Crystal	Space group	Theory	Result	measured
Rb4CaMn3F12	Im-3m, cubic	r2SCAN+U shifted to the HSE06 gap	direct absorption onset at α = 10 μm⁻¹ 7.71 eV; absorption coefficient at 589 nm from direct transitions 0.00 per μm; ideal solar cell efficiency for a 0.5 μm thick absorber with direct absorption only 0.0 %	-
B2 MgRh	-	r2SCAN	volume 15 Å³/atom	volume = 14.88 Å³/atom (diffraction)
Y6CN2S2	C2/m, monoclinic	r2SCAN	ε_2^inter(0.5 eV) 24; ε_2^inter(0.75 eV) 12; ε_2^inter(1 eV) 11; ε_2^inter(1.25 eV) 10; ε_2^inter(1.5 eV) 8.0; ε_2^inter(2 eV) 7.4	-
Tl2GeSe2S	C2/m, monoclinic	r2SCAN+rVV10	mean atoms-in-molecules (AIM) basin volume for Tl 30.6 Å^3; mean atoms-in-molecules (AIM) basin volume for Ge 13.9 Å^3; mean atoms-in-molecules (AIM) basin volume for Se 33.2 Å^3; mean atoms-in-molecules (AIM) basin volume for S 27.9 Å^3	-
RbCaGaF6	Imma	r2SCAN	number of 4p electrons per rubidium atom in filled states 6.0; VBM-referenced center of mass of the occupied Rb 4p partial DOS -6.46 eV; number of 4s electrons per gallium atom in filled states 0.4; VBM-referenced center of mass of the occupied Ga 4s partial DOS -5.05 eV; number of 4p electrons per gallium atom in filled states 0.6; VBM-referenced center of mass of the occupied Ga 4p partial DOS -3.04 eV	-
Y2Ni4CuGe3	P-4m2, tetragonal	r2SCAN	volume 16 Å³/atom	-
Ti2RuIn	P4/mmm, tetragonal	r2SCAN	unsigned quadrupole coupling constant (QCC) of Ru 72.8 MHz; highest Ru NQR frequency 21.9 MHz; V_zz at the In nucleus -4.54 ×10²¹ V/m²; EFG asymmetry parameter η at the In site 0.00; unsigned quadrupole coupling constant (QCC) of In 84.8 MHz; highest In NQR frequency 14.1 MHz	-
BaZnAl	P-6m2, hexagonal	r2SCAN	shortest Zn–Al distance 2.57 angstrom; shortest Ba–Zn distance 3.67 angstrom	-